Calculated properties

## MgHf2O5 [No. 63]
SevenNet-0+D3(BJ) (machine-learned potential) results
minimum optical phonon frequency ω_min at the Γ point (imaginary modes negative): 64.13 cm^-1

## Rb4TiPtBr12 [No. 164]
LAK results
calculated minimum direct band gap: 1.772 eV

## PbSnPAs [No. 160]
RPBE+D3 results
volume per atom: 33.8 A^3/atom

## HfSe2 [Pa-3]
HSE03 results
calculated electronic band gap: 0.42 eV
lab value: HfSe2 (CdI2-type layered hexagonal, P-3m1): band gap = 1.22 eV (single crystal, 300 K, optical absorption)

## willemite-II silicon nitride [No. 220], -1% biaxial strain in the (001) plane
DFT (PBEsol) results
static k value: 9.5
lab value: unstrained Si3N4 (phase not stated): static permittivity = 7.6

## Ge2Sb2Te5 [Cm]
CHGNet 0.3.0 (machine-learned potential) results
volume per atom: 31.3 A^3/atom

## cubic zirconium nitride
DFT (PBEsol) results
volume per atom: 11.8 A^3/atom
lab value: volume = 11.99 Å³/atom (diffraction)

## CoAl [C2/m], -1% biaxial strain in the (010) plane
DFT (PBE) results
total magnetic moment per atom: 0.15 μ_B/atom

## SnWO5 [No. 6], -1% biaxial strain in the (001) plane
PET-OMat-S (machine-learned potential) results
volume per atom: 14.0 A^3/atom

## TiSiC2 [No. 156]
optB88-vdW results
remark: doubtful
electron band mass: 0.97 m_e

## TiSnS4 [No. 7]
DFT (LDA) results
volume per atom: 18.5 A^3/atom

## alpha-copper(I) tetrachloroaluminate, +1.5% shear strain between [001] and [110]
DFT (PBEsol) results
calculated minimum direct band gap: 2.757 eV
lab value: unstrained CuAlCl4 (P-42c): optical gap = 4.39 eV (powder, diffuse reflectance)